Formula	Symmetry	Case	measured	Theory	Result
CeCoAl4	Pmma	-	-	DFT (r2SCAN)	net magnetic moment μ 0.2 μB per atom
B31 RhSi	-	no spin	RhSi (P21/c): volume 13.04 Å³/atom (diffraction)	DFT (r2SCAN)	volume 14 A^3/atom